Computed values

tetragonal VMn2 (No. 139) was studied in HSE06, where its volume per atom equals 11.2 Å³/atom.
AlGeO3 (P-31m) (at 5 GPa) was studied in PBEsol (remark: without LO-TO splitting), where its top zone-centre optical mode equals 817 cm⁻¹.
Within PBEsol+U, orthorhombic Ba2TiOS3 (No. 71) is found to have a bulk modulus K of 74 GPa.
Within SCAN+rVV10, trigonal YAgSe2 (No. 156) is found to have a formation energy from the elements of -1.37 eV per atom.
Within HSE06, CsHF (C2/m) (+0.75% uniaxial strain along [100]) is found to have a calculated bandgap energy of 7.30 eV.
Within PBEsol, tetragonal TiAgZnCd (No. 99) is found to have a directionally averaged resistivity–mean free path product of 10.86 10⁻¹⁶ Ω m², a basal-plane ρλ of 8.971 10⁻¹⁶ Ω m², a ρ × λ parallel to the c axis of 18.72 10⁻¹⁶ Ω m², an isotropic Poisson ratio (VRH) of 0.326, a v_L (polycrystal) of 4.454 km/s and a speed of sound (shear waves, polycrystal) of 2.262 km/s.
Within optB86b-vdW, monoclinic La4AlPt3Ge4 (No. 5) (remark: doubtful: it includes the strain energy of another functional's geometry) is found to have a formation energy from the elements of -1.01 eV per atom.
KLaSeTe (R3m) was studied in PBEsol, where its volume per atom equals 34.4 Å³/atom.
Within bond-order (force field), wurtzite CdSe (P63mc) (-0.75% uniaxial strain along [11-20]) is found to have a ΔE vs. the undeformed cell of 0.295 meV per atom and a longitudinal stress in uniaxial tension (+) or compression (−) of -0.475 GPa.
Within HSE06, Ba2IrNiO6 (Fm-3m) is found to have a cell length a of 8.035 Å, a density ρ of 7.960 g/cc and a mean distance to the closest neighbouring atom of 2.125 Å.
Within MACE-MPA-0 (machine-learned potential), cubic K5Li3O4 (No. 215) (remark: doubtful: the cell and its end members may not have kept one structure) is found to have an alloy formation enthalpy from the Fm-3m parent compounds Li2O and K2O of 298.6 meV per atom.
hexagonal CsIF2 (No. 194) was studied in vdW-DF3-opt1, where its harmonic average of the effective mass of holes over crystal directions equals 1.774 m0.
hexagonal Mo4Al3 (No. 191) was studied in PBEsol, where its formation energy from the elements equals -0.12 eV per atom.
Within PBEsol, NbAs (I41md) (-2.4% biaxial strain in the (100) plane) is found to have a lowest q = 0 optical phonon frequency ν_opt (minus sign if imaginary) of 151.9 cm⁻¹.
In experiments on CaCd2Sb2 (P-3m1) at ambient pressure, the thermal conductivity is 1.06 W/(m K) (295 K, less the electrons' part, measured total less a negligible Wiedemann-Franz part). trigonal CaCd2Sb2 (No. 164) (at 4 GPa) was studied in r2SCAN (remark: doubtful), where its ε_∞ (isotropic average) equals 13.24, its κ_l,avg (300 K) equals 2.912 W/m-K, its κ_L perpendicular to c at room temperature equals 3.030 W/m-K, its c-axis phonon thermal conductivity κ_ph at room temperature equals 2.673 W/m-K, its Tr(κ_L)/3 at room temperature with zero isotopic mass variance equals 2.929 W/m-K and its polarization-averaged long-wavelength refractive index equals 3.638.
Within AM05, tetragonal LiYSe2 (No. 141) is found to have a calculated bandgap energy of 1.49 eV.
Within r2SCAN, NbRh2Hg (I4/mmm) (-1% biaxial strain in the (001) plane) is found to have a lowest q = 0 optical phonon frequency ν_opt (minus sign if imaginary) of 95.87 cm⁻¹.
Cs2SnCl4Br2 (C2/m) was studied in r2SCAN (remark: without LO-TO splitting), where its top zone-centre optical mode equals 284 cm⁻¹.
Within r2SCAN, orthorhombic Cu2SiSe3 (No. 36) is found to have a m_e* of 0.13 m0.
Within r2SCAN+SOC, Mg2CdZnTe2Se2 (Pmm2) is found to have a formation energy from the elements of -0.94 eV per atom.
tetragonal RbK2ReO4 (No. 82) (+1.6% biaxial strain in the (001) plane, other dimensions held) was studied in HSE06, where its calculated bandgap energy equals 3.38 eV.
Within PBEsol, defect stannite zinc gallium selenide (No. 121) (on the lattice of ZnAl2Se4) is found to have a mean distance to the closest neighbouring atom of 2.431 Å and a Ga-site bond length averaged over the 4 nearest neighbours of 2.428 Å.
Within PBEsol, tetragonal YInGa2N4 (No. 82) (-1.2% biaxial strain in the (001) plane) is found to have a calculated bandgap energy of 1.38 eV.
rhombohedral Ba2CoGa (No. 160) was studied in r2SCAN, where its volume per atom equals 35.6 Å³/atom.
Within HSE06, cubic Co4Mn3Fe (No. 229) is found to have a DOS near E_F (about ±0.4 eV) of 0.473 states/eV per atom, a spin polarisation of the electronic states near the Fermi level of -56.53 %, a Voigt–Reuss–Hill shear modulus of 38.69 GPa, a Young's modulus E in the Hill approximation of 102.0 GPa, a maximum zone-centre phonon frequency ω_max of the modelled cell of 273.4 cm⁻¹ and a largest atomic spin magnetic moment of 3.885 μB.
monoclinic SnSe2O6 (No. 14) (+2.4% biaxial strain in the (100) plane) was studied in SevenNet-l3i5 (machine-learned potential), where its volume per atom equals 16.4 Å³/atom.
Within r2SCAN, C15 TaV2 (-1.6% biaxial strain in the (111) plane) is found to have a lowest q = 0 optical phonon frequency ν_opt (minus sign if imaginary) of 158.2 cm⁻¹.
In experiments on RuSi (Pm-3m), a = 2.9 Å (α, CsCl type) and the density is 8.5 g/cm³ (β, B2). CsCl-type ruthenium monosilicide (No. 221) was studied in r2SCAN, where its cell length a equals 2.916 Å, its density ρ equals 8.646 g/cc, its mean distance to the closest neighbouring atom equals 2.526 Å and its Ru–neighbour distance averaged over the 8 closest atoms equals 2.526 Å.
trigonal MoCdInF6 (No. 149) was studied in r2SCAN, where its magnetic moment per atom equals 0.33 μB/atom.
Within PBEsol, orthorhombic CoMnB (No. 69) is found to have a magnetic moment per atom of 0.69 μB/atom.
Within PET-MAD-S 1.6+D3(BJ) (machine-learned potential), hexagonal ScHBrI (No. 186) is found to have a lowest q = 0 optical phonon frequency ν_opt (minus sign if imaginary) of 21.14 cm⁻¹.
Within HSE12s, orthorhombic K2NaLiSSe (No. 25) is found to have a calculated minimum vertical band gap of 3.512 eV.